{"formula": "Cd2MnSeTe2", "sg": "Imm2, orthorhombic", "case": "-1% (001) biaxial strain", "xc": "DFT-PBEsol", "remark": "doubtful: the gap is so narrow that the bands may be inverted", "effective mass of electrons [m_e]": 0.04}
{"formula": "HfTiSi2", "sg": "Pmn2_1, orthorhombic", "case": "+2% [100] uniaxial strain", "xc": "SevenNet-0 (machine-learned potential)", "elastic strain energy [meV atom⁻¹]": 2.321, "stress along the uniaxial loading direction (positive for tension) [GPa]": 2.323}
{"formula": "In4GaN5", "sg": "R3m, rhombohedral", "xc": "PET-MAD-S 1.6+D3(BJ) (machine-learned potential)", "Hill-averaged shear modulus G_H [GPa]": 57.65, "isotropic Young's modulus in the Voigt–Reuss–Hill (VRH) scheme [GPa]": 153.1, "C11 [GPa]": 242.6, "C12 [GPa]": 105.4, "C13 [GPa]": 88.52, "C33 [GPa]": 286.4}
{"formula": "CuNi3", "sg": "Pm-3m, cubic", "case": "at 4 GPa", "xc": "LDA (VWN)", "calculated energy gap [eV]": 0.00}
{"formula": "Li2TaPO6", "sg": "R3, rhombohedral", "xc": "DFT-PBE", "remark": "without LO-TO splitting", "ω_max(Γ) [cm-1]": 902}
{"formula": "TaMoSe4", "case": "ultrathin sheet, uniaxial strain ε_yy = +1%, y in-plane and ⊥ shortest lattice vector", "xc": "PET-OMat-S (machine-learned potential)", "elastic strain energy [meV atom⁻¹]": 0.579, "uniaxial stress (tension positive) [N/m]": 0.557}
{"formula": "In2GaSb3", "sg": "Imm2, orthorhombic", "xc": "DFT-PBEsol", "frequency of the lowest Γ-point optical mode (negative values denote imaginary frequencies) [cm-1]": 39.79}
{"formula": "Cs2CuBiCl6", "sg": "Fm-3m", "case": "at 4 GPa", "xc": "r²SCAN+rVV10+SOC", "average volume per atom [A^3/atom]": 25.9}
{"formula": "B2 TiRu", "sg": "Pm-3m", "xc": "revTPSS", "density of electronic states g(E) within roughly 0.2 eV on either side of the Fermi level [states/eV per atom]": 0.245, "mean magnitude of the group velocity on the Fermi surface [10⁵ m/s]": 7.330}
{"formula": "rocksalt tin telluride", "expt.": "volume = 31.55 Å³/atom (diffraction)", "xc": "DFT-PBE", "average volume per atom [A^3/atom]": 33.2}
{"formula": "MgZnO2", "sg": "P3m1, trigonal", "expt.": "MgZnO2 (alloy, P63mc): band gap = 4.5 eV (film)", "xc": "GW (G0W0 from LDA)", "calculated energy gap [eV]": 3.87}
{"formula": "In2Al2PAs3", "sg": "Cm, monoclinic", "case": "-2.4% strain along [010], no Poisson relaxation", "xc": "DFT-PBEsol", "avg. NN distance r_NN [Å]": 2.448, "min. P–1NN distance [Å]": 2.385, "maximum distance from P to its first-shell neighbors [Å]": 2.545}
{"formula": "RhCo4Ag", "sg": "P-6, hexagonal", "xc": "revPBE", "calculated energy gap [eV]": 0.00}
{"formula": "Nb4SiCN2", "sg": "C2/m", "case": "+3% biaxial strain in the (001) plane", "xc": "SevenNet-0 (machine-learned potential)", "average volume per atom [A^3/atom]": 13.7}
{"formula": "wurtzite aluminum antimonide", "sg": "P6_3mc, hexagonal", "expt.": "AlSb (F-43m): smallest direct gap = 2.22 eV (single crystal, 300 K, p-type, electroreflectance)", "xc": "B3LYP", "calculated lowest direct band-gap energy E_dir [eV]": 2.083}
{"formula": "WMo3SeTe7", "case": "ultrathin sheet", "xc": "DFT-PBEsol", "density of electronic states g(E) within roughly 0.2 eV on either side of the Fermi level [states/eV per atom]": 0.283}
{"formula": "IrCoNi2Si4", "sg": "Pm, monoclinic", "case": "-1.2% (001) biaxial strain", "xc": "GFN1-xTB (tight binding)", "remark": "doubtful: it relaxed to a cell whose proportions differ from the given one's by over 8%", "average volume per atom [A^3/atom]": 13.6}
{"formula": "cubic barium titanate", "sg": "Pm-3m, cubic", "case": "-3% (110) biaxial strain", "xc": "DFT-PBEsol", "elastic strain energy [meV atom⁻¹]": 29.77, "direction-averaged in-plane stress σ_ip (positive for tension) [GPa]": -13.14}
{"formula": "Cd6SSe4Te", "sg": "P3m1, trigonal", "xc": "PET-OMat-S (machine-learned potential)", "formation energy [eV atom⁻¹]": -0.59}
{"formula": "InGaSe2", "case": "sheet, +1% uniaxial strain along a shortest lattice vector", "xc": "DFT-PBEsol", "remark": "doubtful", "ionisation energy [eV]": 6.04}
{"formula": "InGaScAlS6", "sg": "Cm, monoclinic", "xc": "DFT-PBE", "effective mass of electrons [m_e]": 0.85}
{"formula": "Mn6AuGaC2", "sg": "P4/mmm, tetragonal", "case": "+1% (100) biaxial strain", "xc": "DFT-PBE", "average volume per atom [A^3/atom]": 12.0}
{"formula": "Ru2FeBi", "sg": "Fm-3m, cubic", "xc": "DFT-PBE", "remark": "doubtful", "density of electronic states g(E) within roughly 0.2 eV on either side of the Fermi level [states/eV per atom]": 0.808, "mean magnitude of the group velocity on the Fermi surface [10⁵ m/s]": 2.232}
{"formula": "W3MoSe8", "sg": "Imm2, orthorhombic", "case": "-3% (010) biaxial strain", "xc": "GFN1-xTB (tight binding)", "remark": "doubtful", "effective mass of electrons [m_e]": 0.53}
{"formula": "SrCu3Ru4O12", "sg": "Im-3, cubic", "xc": "LDA+U", "net magnetization [μB/atom]": 0.02}
{"formula": "Ag4AsF", "sg": "R-3m, rhombohedral", "xc": "DFT-PBEsol", "average volume per atom [A^3/atom]": 16.6}
{"formula": "GeSi2N4", "sg": "P2_1/m, monoclinic", "case": "at 5 GPa", "xc": "DFT-PBEsol", "remark": "doubtful", "effective mass of electrons [m_e]": 0.43}
{"formula": "aluminum nitride (AlN)", "case": "+1% strain along [0001], no Poisson relaxation", "expt.": "AlN (F-43m): highest zone-centre phonon = 646 cm⁻¹ (film, infrared spectroscopic ellipsometry)", "xc": "DFT-PBEsol", "remark": "without LO-TO splitting", "ω_max(Γ) [cm-1]": 706}
{"formula": "VBiAl2O6", "sg": "R3, rhombohedral", "xc": "DFT (r2SCAN)", "density of electronic states g(E) within roughly 0.2 eV on either side of the Fermi level [states/eV per atom]": 0.454, "degree of spin polarisation around E_F [%]": 100, "highest spin moment of any atom [Bohr magnetons]": 1.899}
{"formula": "CrTeO6", "sg": "P4mm, tetragonal", "case": "at 10 GPa", "xc": "DFT-PBEsol", "volumetric strain [%]": -5.612}
{"formula": "SnGeSeTe", "sg": "R3m, rhombohedral", "case": "+3% biaxial strain in (0001), no Poisson relaxation", "xc": "B3LYP", "calculated lowest direct band-gap energy E_dir [eV]": 1.099}
{"formula": "rock-salt ZrN", "sg": "Fm-3m", "xc": "DFT-PBEsol", "N(E_F) [states/eV per atom]": 0.333, "mean magnitude of the group velocity on the Fermi surface [10⁵ m/s]": 10.30}